Calculated properties

orthorhombic La₂Ti₂O₇ (space group Cmc2₁), (001)-plane biaxial strain: +3%
functional: PBEsol
atomic volume: 13 Å³ per atom
lab value: unstrained La2Ti2O7 (P21): volume = 12.65 Å³/atom (diffraction)